DFT results

C2H10N2OSe3W (P2_1/c, #14) was studied in LDA (remark: doubtful: it includes the strain energy of another functional's geometry), where its energy of formation equals -0.50 eV/atom.
Within PBEsol, O12 Pd2 Se1 Sr2 Te1 (C2, #5) is found to have a mean electron mass of 2.17 m_e.
Bi2SbS4 (Imma) (-1% uniaxial strain along [100]) was studied in LDA, where its theoretical band gap equals 0.00 eV.
Ir1 Rh1 Sr2 Zn4 (Amm2, #38) was studied in r2SCAN, where its volume equals 21.3 Å³/atom.
Within r2SCAN, X2 phase Y2SiO5 (+2% biaxial strain in the (001) plane) is found to have a volume of 13.8 Å³/atom. In the lab, unstrained Y2SiO5 (C2/c) shows a volume of 13.32 Å³/atom (diffraction).
Na4ZnP2 (R-3m) was studied in PET-MAD-S 1.6+D3(BJ) (machine-learned potential), where its lowest optical phonon at the zone centre (negative if imaginary) equals 55.89 cm⁻¹.
tetragonal SiS2 (at 1.5 GPa) was studied in MS1, where its hole mass (harmonic mean over directions) equals 1.173 m_e.
Hf1 Nb1 Sn1 Ti1 (P4mm, #99) (-1.6% biaxial strain in the (001) plane) was studied in PET-OMAD-S (machine-learned potential), where its energy relative to the unstrained cell equals 5.572 meV/atom and its mean in-plane stress, positive in tension equals -2.920 GPa.
A two-dimensional crystal of Ge1 Se1 Te1 (on the lattice of PtSeTe) was studied in r²SCAN+rVV10 (remark: doubtful: a control may not isolate what it is meant to, or may not be quite as described), where its work function equals 5.39 eV.
Co1 P2 W1 (P6_3/mmc, #194) was studied in r2SCAN, where its lattice constant a equals 3.291 Å, its lattice constant c equals 11.15 Å, its density equals 9.680 g/cm³ and its mean distance to the nearest neighbour equals 2.307 Å.
Al4 Nb1 O16 Ta3 (C2, #5) was studied in r2SCAN, where its hole mass (harmonic mean over directions) equals 1.861 m_e.
C1 Ca1 N2 (P6_3/mmc, #194) was studied in HSE06, where its theoretical smallest direct gap equals 4.840 eV.